1. tetragonal CdPb4S5 (space group I4/mmm), -2% uniaxial strain along [100]: PET-OMAD-S (machine-learned potential) volume 24.6 Å³/atom
2. tetragonal ordered In0.75Ga0.25Sb (space group P4/mmm): MS-B86bl volume 27.0 Å³/atom
3. PrAuO3 (space group R-3c): SevenNet-0 (machine-learned potential) volume 13.9 Å³/atom
4. orthorhombic MgVO3 (space group Cmcm): DFT-PBEsol volume 13.9 Å³/atom; vs experiment: MgVO3 (Cmmm): volume 13.88 Å³/atom (diffraction)
5. tetragonal CsNaVF2Br4 (space group I-4m2): SevenNet-0 (machine-learned potential) volume 30.7 Å³/atom
6. RuAl2 (space group I4/mmm), -1.5% biaxial strain in the (100) plane: PET-OMat-S (machine-learned potential) volume 13.8 Å³/atom
7. tetragonal LiLa2AgO2Se2 (space group P-4m2): MACE-MPA-0 (machine-learned potential) volume 19.6 Å³/atom
8. monoclinic Al2Se5 (space group C2/m), at 1.5 GPa: rVV10 volume 24.4 Å³/atom
9. orthorhombic ordered Ga0.625Al0.375P (space group Amm2), -2% uniaxial strain along [001]: DFT-HSE06 volume 20.2 Å³/atom
10. rhombohedral Be2Mg5S4Se3 (space group R3m): PET-MAD-S 1.6+D3(BJ) (machine-learned potential) volume 21.3 Å³/atom
11. tetragonal YHfPt2 (space group P4/mmm): PET-OMAD-S (machine-learned potential) volume 19.4 Å³/atom
12. monoclinic La4IrRh3Au2 (space group Cm), +1.5% uniaxial strain along [100]: DFT-PBEsol volume 22.4 Å³/atom